Simulation summary

type-VIII clathrate Si / GLLB-SC / average electron effective mass 0.52 mₑ [measured: Si (phase not stated): electron mass 0.19 m_e (light electrons (smaller of two masses))]
Ru3PtPdSi5 (P4mm, #99) / DFT (PBE) / mass per unit volume 9.229 g/cm3 / average nearest-neighbor distance 2.569 Å / a 2.966 Å / lattice parameter c 15.24 Å / mean distance between the palladium site and the 14 closest atoms 2.828 Å
Ta2MoCo9 (R3m), +1.6% biaxial strain in the (0001) plane / DFT (PBEsol) (remark: doubtful) / strain-induced change in total energy 9.685 meV per atom
BiCrO3 (R32, #155), ε = -3% along [0001], all other strain components zero / DFT (PBEsol) (remark: doubtful: the gap is so narrow that the bands may be crossed or inverted) / calculated energy band gap 0.14 eV [measured: unstrained BiCrO3 (monoclinic distorted perovskite, C2/c): band gap 1.4 eV (powder, soft X-ray emission and absorption)]
W2Mo2S7Se (P3m1, #156) / MACE-MPA-0+D3(BJ) (machine-learned potential) (remark: without LO-TO splitting) / ω_max(Γ) 483 cm⁻¹
YCuCoP2 (I-4m2) / DFT-LDA / average DOS within approximately ±0.2 eV of the Fermi level 0.339 states/eV per atom
BaCaNb2O6 (P4/mmm, #123) / DFT (PBE) / average volume per atom 13.5 Å^3/atom
MgHgSe2 (P3m1, #156), ε = -2.25% along [1-100], all other strain components zero / SevenNet-l3i5 (machine-learned potential) (remark: without LO-TO splitting) / ω_max(Γ) 261 cm⁻¹